In experiments on N2 (Pa-3), the optical gap is 8.5 eV (film, 6 K, VUV absorption).
Q: What does HSE06+D3 give for orthorhombic N (Immm, orthorhombic) (3 GPa)?
A: The calculated direct band gap is 9.322 eV and the median photon energy of the optical transitions is 13.50 eV.

Q: What does HSE06 give for tetragonal P1 Ta1 (I41md, tetragonal) (uniaxial [110] strain of +1.6%, laterally clamped)?
A: The elastic strain energy is 5.941 meV atom⁻¹ and the uniaxial tensile stress (negative in compression) is 7.462 GPa.

Q: What does PBEsol+U give for tetragonal Li4 Np1 O5 (I4/m, tetragonal)?
A: The largest atomic spin magnetic moment is 0.990 μ_B.

As measured, Ba1 Cr1 F6 (R-3m) has a volume of 13.83 Å³/atom (diffraction).
Task: estimate the GGA-PBEsol result for cubic Ba1 Cr1 F6 (Fm-3m, cubic) (uud state).
Answer: V/N 21.0 Å3/atom

Task: estimate the GGA-PBEsol result for orthorhombic Ag1 Ba4 O8 Zr1 (Cmmm, orthorhombic).
Answer: formation energy per atom -2.44 eV per atom

Task: estimate the r2SCAN-L result for Cu7Si2 (P-3m1) (at 12 GPa).
Answer: reflectance at 589 nm 39.93 %, refractive index at a wavelength of 589 nm 2.035, extinction coefficient at 589 nm 2.083, refractive index at a wavelength of 193 nm 1.668 and extinction coefficient at 193 nm 1.924

As measured, FePt (P4/mmm) has an ordered moment of 2.8 μB (for Fe, by neutron diffraction, on a bulk sample).
Q: What does PBEsol+SOC give for L10 FePt (P4/mmm, tetragonal)?
A: The electronic density of states near the Fermi level (within about 0.2 eV) is 0.669 states/eV per atom, the largest atomic spin magnetic moment is 2.836 μ_B and the largest orbital moment magnitude on any atom is 0.062 μ_B.

Task: estimate the MS0 result for Co6Al (R-3) (at 6 GPa).
Answer: electronic density of states near the Fermi level (within about 0.2 eV) 0.766 states/eV per atom, degree of spin polarisation around E_F -59.55 % and largest atomic spin magnetic moment 1.805 μ_B

Q: What does HSE06 give for Y4Zn4AlPb (P4/m) (-2.4% biaxial strain in the (100) plane)?
A: The calculated band gap E_g is 0.00 eV.

Task: estimate the LDA result for Al2PAs (R3m) (-2.4% biaxial strain in the (10-10) plane).
Answer: elastic strain energy 12.60 meV atom⁻¹ and average in-plane normal stress (+ tensile, − compressive) -4.024 GPa

Task: estimate the HLE17 result for trigonal Lu1 O9 Sc2 Y3 (P3m1, trigonal).
Answer: CBM effective mass 2.04 m₀

Task: estimate the HSE06 result for hexagonal B2 Co3 Ta1 (P6/mmm, hexagonal).
Answer: formation energy per atom -0.15 eV per atom

Q: What does r2SCAN+D3(BJ) give for monoclinic C6H8N2O2 (P21/c, monoclinic) (4.5 GPa)?
A: The calculated band gap E_g is 2.16 eV.

Q: What does HSE06 give for hexagonal Gd1 H3 (P63/mmc, hexagonal) (under biaxial strain of -1% in the (0001) plane)?
A: The electronic density of states near the Fermi level (within about 0.2 eV) is 0.016 states/eV per atom and the largest atomic spin magnetic moment is 6.863 μ_B.

Task: estimate the r²SCAN result for tetragonal Ga2 S2 Te1 (I41md, tetragonal) ((110)-plane biaxial strain: -3%, cell clamped out of plane).
Answer: m_h* (harmonic average over directions) 0.530 m₀

Q: What does LDA give for rhombohedral Ca1 Ge2 P2 (R-3m, rhombohedral) (under biaxial strain of -1.6% in the (0001) plane)?
A: The calculated band gap E_g is 0.00 eV.